Calculations on the cesium magnesium antimonide CsMgSb in P4/nmm with PBEsol yield a bulk modulus of 19 GPa. With HSE06, we obtain for LaOsSi3 in I4mm (-3% biaxial strain in the (001) plane) an average DOS within approximately ±0.2 eV of the Fermi level of 0.308 states/eV per atom, an energy relative to the unstrained structure of 25.45 meV/atom and an average in-plane stress (tensile positive) of -7.708 GPa. Calculations on CuAl3As2Se2 in P-4m2 with LDA yield an enthalpy of formation of -0.53 eV per atom. With HSE06, we obtain for BaIn2 intermetallic in Imma ((001) in-plane biaxial strain of +1.5%) an average DOS within approximately ±0.2 eV of the Fermi level of 0.157 states/eV per atom, an energy relative to the unstrained structure of 2.915 meV/atom and an average in-plane stress (tensile positive) of 0.913 GPa. Calculations on ZrCdGa2 intermetallic in P4/mmm with PBEsol yield an enthalpy of formation of -0.44 eV per atom. With HSE06, we obtain for Ag4TiTe4 in I-42m an enthalpy of formation of -0.39 eV per atom. Calculations on the hafnium tin oxide HfSnO4 in I41/amd with HSE06 yield a calculated minimum vertical band gap of 4.274 eV. Calculations on PdNiGa intermetallic in P4/nmm with PET-OMat-S (machine-learned potential) (remark: without LO-TO splitting) yield a highest Γ-point phonon frequency of 257 1/cm. With WC, we obtain for SrZn2Al2 intermetallic in I4/mmm an atomic volume of 20.1 Å^3/atom. With M08-SO, we obtain for LiTiRuBi intermetallic in F-43m (cell parameters taken from LiTiRuSb) a calculated electronic band gap of 3.84 eV. Calculations on the francium zinc fluoride Fr2ZnF5 in P4/mmm with PBEsol yield a G_Hill of 11.39 GPa, a Young's modulus (Voigt–Reuss–Hill average) of 29.30 GPa, an elastic constant C11 of 36.82 GPa, an elastic constant C12 of 6.98 GPa, an elastic constant C13 of 18.95 GPa and an elastic constant C33 of 52.25 GPa. Calculations on Hf3TiCN3 in Immm with PBEsol yield an average DOS within approximately ±0.2 eV of the Fermi level of 0.303 states/eV per atom, a G_Hill of 186.2 GPa, a Young's modulus (Voigt–Reuss–Hill average) of 455.3 GPa, a Poisson's ratio (Voigt–Reuss–Hill average) of 0.223, an aggregate compressional wave velocity V_P of 6.632 km s⁻¹ and an aggregate shear-wave velocity V_S of 3.961 km s⁻¹. Calculations on BaPb2 in P-3m1 with HISS (remark: without LO-TO splitting) yield a highest Γ-point phonon frequency of 112 1/cm. Calculations on ordered AlP0.5As0.5 in P-4m2 with GFN1-xTB (tight binding) yield an atomic volume of 21.4 Å^3/atom. With PBEsol, we obtain for Sc2SbBi in P63/mmc (biaxially strained by +1.5% in the (0001) plane, cell otherwise fixed) an average DOS within approximately ±0.2 eV of the Fermi level of 0.237 states/eV per atom, an energy relative to the unstrained structure of 5.190 meV/atom and an average in-plane stress (tensile positive) of 2.086 GPa. Calculations on Mg2Sn2Se3Te in Cm (biaxially strained by -3% in the (100) plane, cell otherwise fixed) with HSE06 yield a calculated minimum vertical band gap of 1.026 eV. Calculations on RhPt in Pm-3m with MACE-MPA-0 (machine-learned potential) yield an atomic volume of 15.6 Å^3/atom. With BEEF-vdW, we obtain for HSbS2 in C2/m (biaxially strained by +2.4% in the (010) plane, cell otherwise fixed) (remark: without LO-TO splitting) a highest Γ-point phonon frequency of 2594 1/cm. With PBEsol, we obtain for GaIn4As3Sb2 in R3m an enthalpy of formation of -0.14 eV per atom. Calculations on RuMn intermetallic in R-3m (cell parameters taken from NiMn) with PET-OMat-S (machine-learned potential) (remark: without LO-TO splitting) yield a highest Γ-point phonon frequency of 364 1/cm. With HSE06, we obtain for Ga2Al2N3As in Cmm2 a calculated minimum vertical band gap of 0.376 eV. Calculations on EuAg5 in F-43m with r²SCAN yield an enthalpy of formation of -0.17 eV per atom. With MS1, we obtain for the strontium calcium zinc nitride SrCaZnN2 in I4mm an effective mass of electrons of 0.37 mₑ. With r²SCAN, we obtain for the tungsten selenide WSe3 in Im-3 (remark: without LO-TO splitting) a highest Γ-point phonon frequency of 273 1/cm. Calculations on wurtzite MgTe (uniaxial strain ∥ [11-20]: -2%) with LAK yield an atomic volume of 34.4 Å^3/atom. Experimentally, unstrained MgTe (P63mc) has a volume of 33.00 Å³/atom (diffraction). Calculations on the zirconium aluminum carbide Zr3AlC in Pm-3m with LAK yield an enthalpy of formation of -0.60 eV per atom. With PET-OMat-S (machine-learned potential), we obtain for In5PN2Sb2 in C2/m a G_Hill of 17.70 GPa, a Young's modulus (Voigt–Reuss–Hill average) of 48.26 GPa, a Poisson's ratio (Voigt–Reuss–Hill average) of 0.363, an aggregate compressional wave velocity V_P of 3.459 km s⁻¹, an aggregate shear-wave velocity V_S of 1.604 km s⁻¹ and a Θ_D (elastic) of 194.5 K. Calculations on the platinum indium silicide Pt5InSi in P4/mmm with r²SCAN yield an average DOS within approximately ±0.2 eV of the Fermi level of 0.408 states/eV per atom. With r2SCAN+D4, we obtain for In3SbP2As2 in Amm2 an average DOS within approximately ±0.2 eV of the Fermi level of 0.226 states/eV per atom. Calculations on Hg3Zn3Se4Te2 in Cm (pressure: 1.5 GPa) with PBEsol yield an atomic volume of 26.6 Å^3/atom. Calculations on AlNiCu in Imma with HSE06 (remark: doubtful: it includes the strain energy of another functional's geometry) yield an enthalpy of formation of -0.16 eV per atom. With LDA, we obtain for the rubidium telluride RbTe in Pbam an atomic volume of 35.4 Å^3/atom.